Calculated properties

We ran DFT (PBE) on the point defect V_Ta (q = 0) in TiTaRu2 in No. 225 (32-atom supercell) (remark: doubtful) and found that its DOS within ~0.4 eV of EF is 0.496 states/eV per atom.

When the point defect Pd_Cu (next to 4 Cu and 8 Ni) in Ni4MnCu3 in No. 139 (16.7% Pd doping) is calculated with DFT (PBE) (remark: doubtful), the DOS within ~0.4 eV of EF is 0.924 states/eV per atom and the spin polarization ratio near the Fermi energy is -28.63 %.

When the point defect Ge_Si in orthorhombic PtSi (12.5% Ge doping) is calculated with DFT (PBEsol), the DOS within ~0.4 eV of EF is 0.249 states/eV per atom.

We ran DFT (PBEsol) on the point defect Mo_W in tetragonal WSi2 in No. 139 (-0.5% biaxial strain in the (001) plane, 1/9 doping) and found that its DOS within ~0.4 eV of EF is 0.130 states/eV per atom.

When Sr2HfRuO6 in P4/mmm is calculated with DFT (PBE), the DOS within ~0.4 eV of EF is 0.271 states/eV per atom, the spin polarization ratio near the Fermi energy is -46.16 % and the maximum spin magnetic moment on a single atom is 1.393 μB.

Experiment gives CoH (Fm-3m) an ordered moment of 1.3 μB (powder, for Co). We ran DFT (PBEsol) on rocksalt CoH and found that its DOS within ~0.4 eV of EF is 0.677 states/eV per atom, its spin polarization ratio near the Fermi energy is -55.74 % and its maximum spin magnetic moment on a single atom is 1.201 μB.

When the point defect Sc_Nb in NbWS4 in No. 187 (sublattice concentration 1/4) is calculated with PBE+D3(BJ), the DOS within ~0.4 eV of EF is 0.274 states/eV per atom.

We ran r2SCAN meta-GGA on Se substituting for N in rock-salt HfN in Fm-3m (1 in 16) and found that its DOS within ~0.4 eV of EF is 0.286 states/eV per atom.

We ran RPBE on the point defect Pt_Ni (next to 8 Ni and 4 Si) in Ni6GaSi in No. 123 (4.17% Pt doping) (remark: doubtful) and found that its DOS within ~0.4 eV of EF is 0.706 states/eV per atom and its spin polarization ratio near the Fermi energy is -25.63 %.

We ran DFT (PBE) on CaAg2P2 in I4/mmm and found that its DOS within ~0.4 eV of EF is 0.326 states/eV per atom.

When the point defect C_i (q = 0) in ε-Fe3N (24-atom supercell) is calculated with DFT (PBEsol), the DOS within ~0.4 eV of EF is 0.954 states/eV per atom, the spin polarization ratio near the Fermi energy is -39.95 %, the total spin magnetic moment of the cell is 30.88 μB and the maximum spin magnetic moment on a single atom is 2.009 μB.

When Zr4Co7Ge6 in No. 229 is calculated with LAK, the DOS within ~0.4 eV of EF is 0.440 states/eV per atom.

We ran r2SCAN meta-GGA on Ca substituting for Y in YCoGa5 in P4/mmm (1 in 4) and found that its DOS within ~0.4 eV of EF is 0.314 states/eV per atom.

When the point defect Zn_Ga (site 2 of 4) in Ca3Ga8 in No. 71 (6.25% Zn doping) is calculated with revPBE, the DOS within ~0.4 eV of EF is 0.345 states/eV per atom.

When PtPd2NiSi4 in Pm is calculated with LAK, the DOS within ~0.4 eV of EF is 0.247 states/eV per atom.

When a neutral Si vacancy in TaSiC2 in P3m1 (36-atom cell) is calculated with DFT (PBEsol), the DOS within ~0.4 eV of EF is 0.331 states/eV per atom.

We ran r2SCAN meta-GGA on the point defect V_Au (q = 0) (next to 2 Ag and 10 Au) in AgAu7 in No. 225 (32-atom supercell) and found that its DOS within ~0.4 eV of EF is 0.257 states/eV per atom.

When W3SiC4 in No. 215 is calculated with revPBE, the DOS within ~0.4 eV of EF is 0.520 states/eV per atom and the excess enthalpy over a mechanical mixture of F-43m SiC and F-43m WC is 155.0 meV atom⁻¹.

When Ba2Mg4PbSb3 in No. 115 is calculated with PW91, the DOS within ~0.4 eV of EF is 0.374 states/eV per atom.

We ran DFT (PBEsol) on the point defect S_N (next to 3 Hf, 1 Ti and 2 Zr) in Hf2ZrTiN4 in No. 2 (sublattice concentration 1/16) and found that its DOS within ~0.4 eV of EF is 0.371 states/eV per atom.

We ran DFT (PBEsol) on Ga substituting for Pt in PtPd2 in P-3m1 (1 in 9) (remark: doubtful) and found that its DOS within ~0.4 eV of EF is 1.348 states/eV per atom.

When Zr3Co2Ni2Si5 in No. 25 is calculated with r2SCAN meta-GGA (remark: doubtful: the average over energy may be far from the value at the Fermi level itself, and can even change the other way), the DOS within ~0.4 eV of EF is 0.351 states/eV per atom.

When the point defect V_Ta (q = 0) (3-fold site) in TaMoN2 in No. 143 (36-atom supercell) is calculated with r2SCAN meta-GGA, the DOS within ~0.4 eV of EF is 0.400 states/eV per atom.

When the point defect Mn_Cu (site 1 of 2) in famatinite-type Cu3AsSe4 (sublattice concentration 1/12) is calculated with LAK, the DOS within ~0.4 eV of EF is 0.350 states/eV per atom, the spin polarization ratio near the Fermi energy is -3.89 %, the total spin magnetic moment of the cell is 3.881 μB and the maximum spin magnetic moment on a single atom is 4.037 μB.